Computed values

Within MACE-MPA-0 (machine-learned potential), CsRbPdC2 in P3m1 is found to have a shear modulus (Hill average) of 11.82 GPa, a Young's modulus (Hill average) of 31.64 GPa, an elastic constant C11 of 31.56 GPa, an elastic constant C12 of 18.31 GPa, an elastic constant C13 of 9.46 GPa and an elastic constant C33 of 233.2 GPa.
Within DFT-HSE06, Na3NpO4 in Fmmm is found to have a calculated band gap of 0.18 eV.
Measurements on unstrained SiC (cubic, F-43m) find a smallest direct gap of 6.0 eV (300 K). 36H-SiC (-0.75% (0001) biaxial strain) was studied in DFT-PBEsol, where its calculated smallest direct gap equals 2.831 eV.
Within SevenNet-0 (machine-learned potential), NpNi2Si2 in I4/mmm (+2.25% (110) biaxial strain) is found to have a volume of 15.0 Å³ per atom.
Within DFT-PBEsol, ZrPtO4 in I41md is found to have a bulk modulus of 229 GPa.
PbBeZn2Se4 in P3m1 was studied in DFT-HSE06, where its formation energy equals -0.67 eV per atom.
TiCoCuNi in F-43m was studied in DFT-HSE06 (remark: doubtful: a missing or small moment may come from starting with too little spin, or none), where its formation energy equals 0.14 eV per atom.
Within DFT-r2SCAN, Li8ZrSnO8 in Amm2 is found to have a formation energy of -2.36 eV per atom.
BaTi2O5 in C2/m was studied in DFT-r2SCAN, where its shortest distance from O to its first shell of neighbours equals 1.729 Å and its longest distance from O to its first shell of neighbours equals 2.163 Å.
As measured, unstrained Si3N4 (P63/m) has a volume of 10.40 Å³/atom (295 K, diffraction). Within PET-OMAD-S (machine-learned potential), gamma-Si3N4 (uniaxial strain ε = -1.6% along [110]) is found to have a volume of 8.2 Å³ per atom.
Within vdW-DF3-opt2, PtTaF6 in C2/m is found to have a calculated band gap of 0.00 eV.
Within PBE+U, ZnCo2Cr2O8 in P2_1 is found to have a net magnetic moment of 0.61 μB per atom.
Ir8Te5S7 in P1 was studied in LAK, where its volume equals 19.6 Å³ per atom.
Au2Cu in Fmmm (I4mm-ordered) was studied in EAM (force field), where its volume equals 14.9 Å³ per atom.
KNaCdSnS4 in I-4 (I-4 order with 100% unlike pairs) was studied in DFT-PBEsol, where its lattice constant a equals 6.977 Å, its lattice constant c equals 8.624 Å, its density equals 3.334 g/cm³ and its mean distance to the nearest neighbour equals 2.560 Å.
Within LDA+SOC, GeSi7 in R-3m (+2.4% (0001) biaxial strain) is found to have a density of states within about 0.2 eV of the Fermi level of 0.458 states/eV per atom.